DFT results

Task: estimate the HSE06 hybrid DFT result for MoVKO6 (space group P1).
Answer: theoretical Eg (direct) 4.05 eV

Q: What does HSE06 hybrid DFT give for PtK2Cl4 (space group P4/mmm)?
A: The theoretical Eg (direct) is 3.38 eV.

Q: What does HSE06 hybrid DFT give for ThCaLi2Se4 (space group Pm)?
A: The theoretical Eg (direct) is 2.97 eV.

Q: What does HSEsol give for chalcopyrite MgSiAs2 (space group I-42d)?
A: The theoretical Eg (direct) is 1.70 eV, the D_calc is 3.66 g/cm^3 and the energy relative to competing phases is -19 meV atom⁻¹.
Experimentally, it has a band gap of 1.83 eV.

Task: estimate the r2SCAN meta-GGA result for Na2CuSiO4 (space group P42/m).
Answer: theoretical Eg (direct) 2.44 eV

Task: estimate the r2SCAN meta-GGA result for ReMn2K2O6 (space group C2/m).
Answer: theoretical Eg (direct) 1.04 eV

Task: estimate the HSE06 hybrid DFT result for Ba2LuBeO6B (space group Cm).
Answer: theoretical Eg (direct) 5.76 eV

Task: estimate the HSE06 hybrid DFT result for Y3LiAs2Se2 (space group R-3m).
Answer: theoretical Eg (direct) 1.71 eV and D_calc 5.05 g/cm^3

Task: estimate the HSE06 hybrid DFT result for PbBaF6 (space group R-3).
Answer: theoretical Eg (direct) 5.51 eV

Q: What does HSE06 hybrid DFT give for Hg3Te2I2 (space group Imma)?
A: The theoretical Eg (direct) is 2.25 eV.
Experiment gives Hg3Te2I2 (monoclinic, C2/c) a band gap of 2.1 eV.

Q: What does HSE06 hybrid DFT give for CaRa2Br6 (space group P2_1/c)?
A: The theoretical Eg (direct) is 5.44 eV.

Q: What does HSE06 hybrid DFT give for ordered K0.875Na0.125Si (space group Pa-3)?
A: The theoretical Eg (direct) is 2.35 eV.

Task: estimate the HSE06 hybrid DFT result for PdGeI6 (space group R-3).
Answer: theoretical Eg (direct) 0.69 eV

Task: estimate the HSE06 hybrid DFT result for TiCoAs2O6 (space group I-42d).
Answer: theoretical Eg (direct) 3.78 eV and D_calc 4.01 g/cm^3

Task: estimate the HSE06 hybrid DFT result for InRb2Br5 (space group Cmcm).
Answer: theoretical Eg (direct) 3.34 eV

Q: What does r2SCAN+U+rVV10 give for Mn3Rb4Br12 (space group C2/m)?
A: The theoretical Eg (direct) is 0.33 eV.

Q: What does HSE06 hybrid DFT give for SrO (space group P63/mmc)?
A: The theoretical Eg (direct) is 4.00 eV.
Measurements on SrO (NaCl structure, Fm-3m) find a smallest direct gap of 5.79 eV (2 K, at X).

Q: What does r2SCAN+rVV10 give for H5P3O10 (space group P1) (no spin)?
A: The theoretical Eg (direct) is 6.70 eV.

Task: estimate the HSE06 hybrid DFT result for SrF2 (space group P42/mnm).
Answer: theoretical Eg (direct) 8.40 eV

Task: estimate the HSE06 hybrid DFT result for Ag3F8 (space group P-1).
Answer: theoretical Eg (direct) 2.54 eV and D_calc 4.61 g/cm^3

Q: What does r2SCAN+U give for V2Mn2O7 (space group P-31m)?
A: The theoretical Eg (direct) is 2.03 eV.
In the lab, V2Mn2O7 (phase not stated) shows a smallest direct gap of 1.75 eV (film, optical, Tauc plot).

Task: estimate the HSE06 hybrid DFT result for Th2KSbSe3 (space group Cc).
Answer: theoretical Eg (direct) 1.22 eV

Task: estimate the HSE06 hybrid DFT result for SnBaK2Te4 (space group I-42m).
Answer: theoretical Eg (direct) 1.57 eV

Q: What does HSE06 hybrid DFT give for La2BaO4 (space group Cmcm)?
A: The theoretical Eg (direct) is 4.06 eV.

Task: estimate the HSE06 hybrid DFT result for BaLiSb (space group P-6m2).
Answer: theoretical Eg (direct) 1.25 eV

Q: What does r2SCAN+U give for MnPO3 (space group P-31m)?
A: The theoretical Eg (direct) is 4.31 eV.

Task: estimate the HSE06 hybrid DFT result for Be2ZnN2 (space group Amm2).
Answer: theoretical Eg (direct) 3.53 eV, D_calc 4.21 g/cm^3 and energy relative to competing phases 45 meV atom⁻¹

Q: What does r2SCANh give for Na4P2S6 (space group C2/m)?
A: The theoretical Eg (direct) is 4.03 eV and the D_calc is 2.11 g/cm^3.

Q: What does r2SCAN+rVV10 give for InPbO2Cl (space group P4mm)?
A: The theoretical Eg (direct) is 3.51 eV.

Q: What does HSE06 hybrid DFT give for IrPS (space group P2_13)?
A: The theoretical Eg (direct) is 3.19 eV.

Q: What does r2SCAN meta-GGA give for VTaYLuO8 (space group I-4)?
A: The theoretical Eg (direct) is 3.25 eV.

Task: estimate the HSE06 hybrid DFT result for ZnTl3Cl5 (space group Fm-3m).
Answer: theoretical Eg (direct) 4.56 eV